crystal & symmetry & case & theory & result & observed \\
\hline
La4CoCd & F-43m & - & r2SCAN meta-GGA & mean atomic volume 29.0 A^3/atom & - \\
MgZnSbN3 & Cc & - & r2SCAN meta-GGA & mean atomic volume 13.2 A^3/atom & - \\
La2MnH6 & Fm-3m & - & r2SCAN meta-GGA & mean atomic volume 11.1 A^3/atom & - \\
LiZnP & F-43m & - & HSE06, on r2SCAN+rVV10's cells & HSE06 E_g(ε_∥ = +1%) − E_g(ε_∥ = 0) -96 meV & - \\
orthorhombic NaAgTe & No. 62 & - & HSEsol & computed bandgap 1.18 eV & - \\
cubic RbLi2Sb & No. 225 & - & r2SCAN+rVV10 & crystal density 3.67 g cm⁻³; ΔE vs. competing phases 136 meV/atom; energy of cohesion 2.27 eV per atom & - \\
monoclinic RuNbO4 & No. 7 & - & r2SCAN meta-GGA & crystal density 6.41 g cm⁻³; energy of cohesion 6.13 eV per atom & - \\
orthorhombic ScCoSi2 & No. 63 & - & a learned potential & relative energy ΔE of the most stable other search candidate vs. this crystal (both optimised with a machine-learned potential alone) -69 meV/atom & - \\
trigonal Zr2PTe2 & No. 164 & - & r2SCAN+rVV10 & magnetic moment per atom 0.00 μ_B/atom & - \\
tetragonal Cu2PdI4 & No. 87 & - & r2SCAN+rVV10 & E_f -0.17 eV per atom & - \\
tetragonal K2Li4Te3 & No. 139 & - & G0W0 from r2SCAN (with r2SCAN's spin-orbit coupling added) & computed minimum direct band gap (G0W0+SOC) 4.15 eV; lowest direct bandgap relative to the fundamental bandgap (one-shot GW with spin-orbit interaction) 0.00 eV & - \\
trigonal lithium hexahydroxoplatinate(IV) & No. 147 & - & HSE06 hybrid DFT & computed smallest direct gap 4.57 eV & - \\
tetragonal NaGdRe4O16·4H2O & No. 118 & - & r2SCAN+rVV10 & crystal density 4.88 g cm⁻³; ΔE vs. competing phases 3 meV/atom; energy of cohesion 5.06 eV per atom & - \\
rhombohedral CuVO2 & No. 166 & - & r2SCAN meta-GGA & site magnetic moment (max.) 1.47 Bohr magnetons; J_s 0.00 T; FM stabilisation energy against the most favourable competing order -48 meV per magnetic atom & - \\
tetragonal BaFe2Ge2 & No. 139 & - & r2SCAN+rVV10 & crystal density 6.22 g cm⁻³; ΔE vs. competing phases 156 meV/atom; energy of cohesion 4.28 eV per atom; N(E_F) 0.69 per eV per atom & - \\
monoclinic PBrCl3 & No. 4 & - & r2SCAN+D4 & computed bandgap 2.63 eV & - \\
Na14Bi5 & I4/m & - & r2SCAN meta-GGA & magnetic moment per atom 0.00 μ_B/atom & - \\
monoclinic Ca7Mn3F20 & No. 10 & - & r2SCAN+U & E_f -3.85 eV per atom & - \\
monoclinic PBr2Cl11 & No. 5 & - & r2SCAN+D4 & crystal density 2.20 g cm⁻³; ΔE vs. competing phases 5 meV/atom & - \\
monoclinic strontium yttrium ruthenate & No. 14 & - & r2SCAN meta-GGA & magnetic moment per atom 0.00 μ_B/atom & - \\
rhombohedral TlGeCl3 & No. 160 & - & r2SCAN meta-GGA & mean atomic volume 44.2 A^3/atom & - \\
monoclinic La2O(CN2)2 & No. 15 & - & r2SCAN+rVV10 & mean atomic volume 13.7 A^3/atom & volume 13.86 Å³/atom (diffraction) \\
spinel LiGaCr4O8 & - & - & spin-polarised G0W0 from r2SCAN & energy separation from the CBM up to the lowest empty d state in one-shot GW on r2SCAN 0.00 eV & - \\
orthorhombic MgNiSi2 & No. 63 & - & DFT (PBE) & computed bandgap 0.00 eV & - \\
NbPSe3 & R-3 & - & r2SCAN+rVV10 & magnetic moment per atom 0.00 μ_B/atom & - \\
trigonal Rb2BaC4 & No. 164 & - & HSE06 hybrid DFT & computed smallest direct gap 4.49 eV & - \\
trigonal SrCoIO6 & No. 149 & - & r2SCAN meta-GGA & mean atomic volume 13.2 A^3/atom & - \\
Ca2Hg2FeO5 & R-3m & - & DFT (PBEsol) & mean atomic volume 15.7 A^3/atom & - \\
hexagonal YPd3B2 & No. 191 & - & DFT (PBE) & crystal density 8.48 g cm⁻³; ΔE vs. competing phases 236 meV/atom; energy of cohesion 5.02 eV per atom & - \\
tetragonal Li2ReO3 & No. 123 & - & r2SCAN linear response, Monte Carlo & Néel temperature from linear-response theory 1190 K & - \\
Li2PdBr4 & I4/m & - & HSE06 hybrid DFT & computed smallest direct gap 2.99 eV & - \\
tetragonal NaPtSb & No. 129 & spin polarization neglected & r2SCAN meta-GGA & crystal density 7.91 g cm⁻³; energy of cohesion 3.58 eV per atom; N(E_F) 0.53 per eV per atom & - \\